First-principles data

| Compound | Space group | System | Functional | Remark | Result | experiment |
|---|---|---|---|---|---|---|
| CrCo3 | I4/mmm | +0.5% biaxial strain in the (001) plane | PBEsol | doubtful | lattice parameter a 3.464 angstrom; lattice constant c 6.851 angstrom; ρ 9.242 g cm⁻³; mean NN distance 2.436 angstrom; shortest Cr–neighbor distance in the first coordination shell 2.436 angstrom; maximum distance from Cr to its first-shell neighbors 2.450 angstrom | - |
| Ga2As2Se3Te3 | #10 | +0.5% uniaxial strain along [010] | r²SCAN | - | lattice parameter a 6.728 angstrom; lattice parameter b 3.930 angstrom; lattice constant c 10.06 angstrom; ρ 5.808 g cm⁻³; mean NN distance 2.668 angstrom; shortest Te–neighbor distance in the first coordination shell 2.710 angstrom | - |
| Sc4N2Te3 | #62 | +3% uniaxial strain along [100] | HSE06 | - | lattice parameter a 7.025 angstrom; lattice parameter b 11.14 angstrom; lattice constant c 10.50 angstrom; ρ 4.773 g cm⁻³; mean NN distance 2.335 angstrom; shortest Sc–neighbor distance in the first coordination shell 2.018 angstrom | - |
| IrCo5 | C2/m | - | PBEsol | - | lattice parameter a 8.291 angstrom; lattice parameter b 2.535 angstrom; lattice constant c 6.981 angstrom; ρ 12.14 g cm⁻³; mean NN distance 2.445 angstrom; conventional unit cell angle β 114.8 ° | - |
| TiRuFeGe (titanium ruthenium iron germanide) | #216 | - | r²SCAN | - | lattice parameter a 5.912 angstrom; ρ 8.915 g cm⁻³; mean NN distance 2.560 angstrom | - |
| TaLaN2O | #69 | - | r²SCAN | - | lattice parameter a 7.916 angstrom; lattice parameter b 8.032 angstrom; lattice constant c 8.274 angstrom; ρ 9.189 g cm⁻³; mean NN distance 2.148 angstrom; shortest O–neighbor distance in the first coordination shell 2.039 angstrom | - |
| ordered MoTe1.75Se0.25 | #8 | -2.4% biaxial strain in the (100) plane | r²SCAN+rVV10 | - | lattice parameter a 29.21 angstrom; lattice parameter b 3.431 angstrom; lattice constant c 5.941 angstrom; ρ 7.724 g cm⁻³; mean NN distance 2.662 angstrom; shortest Te–neighbor distance in the first coordination shell 2.702 angstrom | - |
| Cr2ZrS4 (chromium zirconium sulfide) | #12 | no spin | r²SCAN | - | lattice parameter a 13.26 angstrom; lattice parameter b 3.237 angstrom; lattice constant c 5.819 angstrom; ρ 4.673 g cm⁻³; mean NN distance 2.359 angstrom | - |
| MnAlB (manganese aluminum boride) | #12 | - | r²SCAN | - | lattice parameter a 7.531 angstrom; lattice parameter b 2.928 angstrom; lattice constant c 5.599 angstrom; ρ 4.990 g cm⁻³; mean NN distance 1.981 angstrom; conventional unit cell angle β 91.42 ° | - |
| HgCu2GeSe2Te2 | #38 | - | r²SCAN | - | lattice parameter a 8.502 angstrom; lattice parameter b 8.495 angstrom; lattice constant c 11.49 angstrom; ρ 6.511 g cm⁻³; mean NN distance 2.510 angstrom; shortest Cu–neighbor distance in the first coordination shell 2.419 angstrom | - |
| AgTe2O5 | #15 | -1.6% biaxial strain in the (001) plane | r²SCAN+D3(BJ) | - | lattice parameter a 12.35 angstrom; lattice parameter b 5.247 angstrom; lattice constant c 7.947 angstrom; ρ 6.261 g cm⁻³; mean NN distance 1.921 angstrom; shortest O–neighbor distance in the first coordination shell 1.865 angstrom | - |
| Ta-Pt-Sn compound TaPt6Sn | #123 | -1.5% biaxial strain in the (001) plane | r²SCAN | - | lattice parameter a 3.933 angstrom; lattice constant c 8.186 angstrom; ρ 19.28 g cm⁻³; mean NN distance 2.767 angstrom; shortest Sn–neighbor distance in the first coordination shell 2.781 angstrom; maximum distance from Sn to its first-shell neighbors 2.916 angstrom | - |
| Li3CuF6 (lithium copper fluoride) | #146 | - | HSE06 | - | lattice parameter a 4.968 angstrom; lattice constant c 13.60 angstrom; ρ 3.400 g cm⁻³; mean NN distance 1.908 angstrom | - |
| TaPtTe5 | Cmcm | +3% biaxial strain in the (010) plane | r²SCAN+D3(BJ) | - | lattice parameter a 3.855 angstrom; lattice parameter b 13.24 angstrom; lattice constant c 15.97 angstrom; ρ 8.265 g cm⁻³; mean NN distance 2.750 angstrom; shortest Ta–neighbor distance in the first coordination shell 2.844 angstrom | - |
| Ru-Rh-Ni compound Ru7Rh2Ni | #156 | - | r²SCAN | - | lattice parameter a 2.696 angstrom; lattice constant c 21.12 angstrom; ρ 12.14 g cm⁻³; mean NN distance 2.602 angstrom; shortest Rh–neighbor distance in the first coordination shell 2.580 angstrom; maximum distance from Rh to its first-shell neighbors 2.696 angstrom | - |
| Mg3PN3 | #194 | at 1.5 GPa | r²SCAN | - | lattice parameter a 3.501 angstrom; lattice constant c 16.83 angstrom; ρ 2.713 g cm⁻³; mean NN distance 1.858 angstrom; shortest N–neighbor distance in the first coordination shell 1.627 angstrom; maximum distance from N to its first-shell neighbors 2.042 angstrom | - |
| Cd2BO3F | #167 | - | HSE06 | - | lattice parameter a 5.312 angstrom; lattice constant c 35.54 angstrom; ρ 3.472 g cm⁻³; mean NN distance 1.697 angstrom | - |
| Ta-W-Co compound TaWCo6 | #25 | -1% biaxial strain in the (001) plane | PBEsol | - | lattice parameter a 4.015 angstrom; lattice parameter b 5.031 angstrom; lattice constant c 4.478 angstrom; ρ 13.19 g cm⁻³; mean NN distance 2.461 angstrom; shortest W–neighbor distance in the first coordination shell 2.504 angstrom | - |
| InMnVF6 (indium manganese vanadium fluoride) | #149 | - | r²SCAN | - | lattice parameter a 5.501 angstrom; lattice constant c 5.660 angstrom; ρ 3.746 g cm⁻³; mean NN distance 2.059 angstrom | - |
| alpha-KrF2 | I4/mmm | at 1 GPa | HSE06+D3 | - | lattice parameter a 4.116 angstrom; lattice constant c 6.500 angstrom; ρ 3.673 g cm⁻³; mean NN distance 1.876 angstrom; shortest F–neighbor distance in the first coordination shell 1.876 angstrom; maximum distance from F to its first-shell neighbors 1.876 angstrom | KrF2 (I4/mmm) at ambient pressure: a = 4.179, c = 6.489 Å (single crystal, 148 K, single-crystal X-ray diffraction); KrF2 (solid) at ambient pressure: density = 3.24 g/cm³ |
| SnHgAg2S2Se2 | #1 | - | r²SCAN | - | lattice parameter a 5.874 angstrom; lattice parameter b 5.905 angstrom; lattice constant c 7.346 angstrom; ρ 5.971 g cm⁻³; mean NN distance 2.508 angstrom | - |
| COTe | #160 | at 1 GPa | HSE06+D3 | - | lattice parameter a 6.595 angstrom; lattice constant c 6.161 angstrom; ρ 3.340 g cm⁻³; mean NN distance 1.412 angstrom; shortest O–neighbor distance in the first coordination shell 1.157 angstrom; maximum distance from O to its first-shell neighbors 1.157 angstrom | - |
| AlGa2N2Sb | #186 | - | r²SCAN+D3(BJ) | - | lattice parameter a 3.144 angstrom; lattice constant c 22.61 angstrom; ρ 5.425 g cm⁻³; mean NN distance 2.044 angstrom; shortest Ga–neighbor distance in the first coordination shell 1.933 angstrom; maximum distance from Ga to its first-shell neighbors 1.946 angstrom | - |
| α-oxygen (O) | - | +1% uniaxial strain along [010] | HSE06+D3 | - | lattice parameter a 6.007 angstrom; lattice parameter b 3.467 angstrom; lattice constant c 4.329 angstrom; ρ 1.401 g cm⁻³; mean NN distance 1.209 angstrom; shortest O–neighbor distance in the first coordination shell 1.209 angstrom | unstrained O2 (α, C2/m): density = 1538 kg/m³ |